Calculated properties

[DFT-LDA] NiCoMo₂Si₂ (space group R3̄m, No. 166): volume = 14 Å^3/atom
[MACE-MPA-0 (machine-learned potential)] PbNi₄V₄Si₃ (space group P4̄3m, No. 215): volume = 15 Å^3/atom
[PBE+U] VFeSrF₁₀ (space group Pc, No. 7): volume = 17 Å^3/atom
[GGA-PBE] ordered PbS₀.₃₇₅Se₀.₆₂₅ (space group C2/m, No. 12): volume = 29 Å^3/atom
[GGA-PBEsol] Pd₂Co₅SiGe₃ (space group P6̄m2, No. 187), at a pressure of 6 GPa: volume = 13 Å^3/atom
[PET-OMat-S (machine-learned potential)] ordered TaAs₁.₅P₀.₅ (space group Cm, No. 8), -1% axial strain in the [001] direction: volume = 18 Å^3/atom
[MACE-MPA-0 (machine-learned potential)] NiGe (nickel germanide) (space group F4̄3m, No. 216): volume = 19 Å^3/atom; vs experiment: NiGe (Pnma): volume 13.40 Å³/atom (diffraction)
[PW91] Zn₂MgO₃ (space group P6₃mc, No. 186), at a pressure of 6 GPa: volume = 12 Å^3/atom
[GFN1-xTB (tight binding)] AlB₃P₄ (space group Imm2, No. 44): volume = 19 Å^3/atom
[MACE-MPA-0 (machine-learned potential)] Ga2In2AsSb3 (space group Pm): volume = 32 Å^3/atom
[PET-OMAD-S (machine-learned potential)] hcp elemental silver (space group P6₃/mmc, No. 194), initial structure: hcp: volume = 17 Å^3/atom; vs experiment: volume 17.81 Å³/atom (diffraction)
[SevenNet-l3i5 (machine-learned potential)] AlTi₄N₅ (space group R3̄m, No. 166): volume = 9 Å^3/atom
[r²SCAN] Cu2HN (space group R3m): volume = 10 Å^3/atom
[GGA-PBEsol] cubic perovskite calcium ferrate(IV) (space group Pm3̄m, No. 221): volume = 10 Å^3/atom
[r²SCAN] ordered Na₀.₅Li₀.₅Se (space group P6̄m2, No. 187): volume = 23 Å^3/atom
[RPBE] C3Si (space group P-4m2): volume = 8 Å^3/atom
[r²SCAN] K2TaNbO6 (space group R3m), at 4 GPa: volume = 13 Å^3/atom
[PET-OMat-S (machine-learned potential)] FeNi7 (space group Cmmm), +2.4% uniaxial strain along [001]: volume = 11 Å^3/atom
[PET-OMat-S+D3(BJ) (machine-learned potential)] Al₅AgS₈ (space group F4̄3m, No. 216), at a pressure of 3 GPa: volume = 18 Å^3/atom
[GGA-PBEsol] Sb₂FeAlO₆ (space group C2/m, No. 12): volume = 11 Å^3/atom
[MACE-MPA-0 (machine-learned potential)] FeZnTe₂ (space group Pmmm, No. 47) (remark: doubtful): volume = 23 Å^3/atom
[GFN1-xTB (tight binding)] 2H-tungsten diselenide, under biaxial strain of +3% in the (0001) plane: volume = 20 Å^3/atom; vs experiment: unstrained WSe2 (P63/mmc): volume 20.15 Å³/atom (diffraction)
[GGA-PBEsol] 8H-zinc sulphide (space group P6₃mc, No. 186), under biaxial strain of +1% in the (0001) plane: volume = 19 Å^3/atom; vs experiment: unstrained ZnS (8-layer polytype, P63mc): volume 19.71 Å³/atom (diffraction)
[GGA-PBEsol] Hf₂PbBaO₆ (space group Amm2, No. 38): volume = 14 Å^3/atom
[PBE+U] Mn₂ScO₄ (space group Imma, No. 74): volume = 12 Å^3/atom
[GGA-PBE] ZnMgGe₂O₆ (space group Cm, No. 8): volume = 12 Å^3/atom
[EAM (force field)] Fe2Co3 (space group I4/mmm): volume = 11 Å^3/atom
[CHGNet 0.3.0 (machine-learned potential)] cubic perovskite STO: volume = 12 Å^3/atom; vs experiment: volume 11.85 Å³/atom (diffraction)
[PET-OMAD-S (machine-learned potential)] Pt3NiAl4 (space group R3): volume = 14 Å^3/atom
[PBE+D3(BJ)+U] ordered Hg₀.₅Zn₀.₅S (space group R3m, No. 160): volume = 22 Å^3/atom
[SevenNet-0 (machine-learned potential)] AlNiY₂O₆ (space group R3̄, No. 148), under biaxial strain of +2% in the (0001) plane: volume = 11 Å^3/atom
[GGA-PBE] Y3Sc2AlN6 (space group P3m1), -2% biaxial strain in the (0001) plane: volume = 12 Å^3/atom